First-principles data

| Formula | Symmetry | Functional | Remark | E_f [eV per atom] | measured |
|---|---|---|---|---|---|
| Li4NaNBr2 | R-3m | r²SCAN | - | -1.17 | - |
| AlCuNi2 | Fm-3m | MACE-MPA-0 (machine-learned potential) | - | -0.37 | AlCuNi2 (alloy, Pm-3m): formation enthalpy -155.6 kJ/mol (high-temperature direct reaction calorimetry) |
| VSe4 | P4/mcc | SG4 | - | -0.47 | - |
| ordered Rb0.5K0.5TlCu2Te2 | C2/m | SevenNet-l3i5 (machine-learned potential) | - | -0.41 | - |
| CaYCu2Ge2 | P-3m1 | HSE | - | -0.63 | - |
| La2CdN2 | I4/mmm | r2SCAN+D3(BJ) | - | -1.19 | - |
| InYSSe | R3m | optB88-vdW | - | -1.60 | - |
| TaNb2Hg6In3 | Cmmm | BEEF-vdW | - | 0.39 | - |
| Ag3Cd2BiO6 | C2/m | MACE-MPA-0 (machine-learned potential) | - | -0.83 | - |
| Ca4Bi2O | I4/mmm | vdW-DF-cx | - | -1.71 | - |
| InNi2Y | R-3m | r²SCAN | - | -0.38 | - |
| NaCaCdInBr6 | R3 | MACE-MPA-0 (machine-learned potential) | - | -1.44 | - |
| LaAlB2O6 | R-3 | DFT-LDA | - | -3.23 | - |
| Co3Sr2Ge | R-3m | GGA-PBEsol | - | 0.13 | - |
| AlMoNbTi3 | I4/mmm | PET-MAD-S 1.6 (machine-learned potential) | - | -0.16 | - |
| Sr2Co6AlGa3 | P-6m2 | r²SCAN | - | -0.08 | - |
| Pt2ZrMgSr | I-4m2 | GGA-PBEsol | - | -0.76 | - |
| calcium thioaluminate (CaAl2S4) | I422 | revTPSS | - | -1.45 | - |
| AlInSbBi | Pmm2 | r2SCAN+D3(BJ) | doubtful: it includes the strain energy of another functional's geometry | -0.11 | - |
| AuTe2S | Cm | r²SCAN | - | 0.02 | - |
| Mg4ZnO5 | I4/m | DFT-LDA | doubtful: it includes the strain energy of another functional's geometry | -2.76 | - |
| ScCaNaF6 | P3 | SevenNet-0 (machine-learned potential) | - | -3.62 | - |
| GaScAg2SSe3 | P1 | rev-vdW-DF2 | doubtful: it includes the strain energy of another functional's geometry | -0.72 | - |
| PtTa5 | Cmmm | GGA-PBEsol | - | -0.24 | - |
| PbNa2Br4 | Cmmm | MS2 | doubtful: it includes the strain energy of another functional's geometry | -1.40 | - |
| InGa4Al3Sb8 | R3m | PET-OMat-S (machine-learned potential) | - | -0.13 | - |
| SnBi12O20 | I23 | GGA-PBEsol | - | -1.28 | - |
| SrBaCsFrF6 | F-43m | GGA-PBEsol | - | -3.36 | - |
| CuLi2RbS2 | I4/mmm | optB88-vdW | - | -1.18 | - |
| V6RuMo | Amm2 | HSE | doubtful: it includes the strain energy of another functional's geometry | -0.26 | - |
| TaHfN | Pmn2_1 | HSE | - | -1.18 | - |
| AgPdMg2 | Fm-3m | MACE-MPA-0 (machine-learned potential) | - | -0.49 | - |